| compound | space group | case | theory | calculated electronic band gap [eV] | experimental value |
|---|---|---|---|---|---|
| SnTiSr2O6 | P4/mmm | - | PBEsol | 2.6 | - |
| GePS3 | Pc | on the lattice of SnPS3 | r2SCAN+rVV10 | 2.4 | - |
| MoWS2Se2 | P-6m2 | - | LDA | 0.5 | MoWS2Se2 (alloy, P63/mmc): optical gap 1.74 eV (nanostructure, UV-Vis absorbance) |
| BaBPF10 | P-62m | - | PBE0@PBE | 10.5 | - |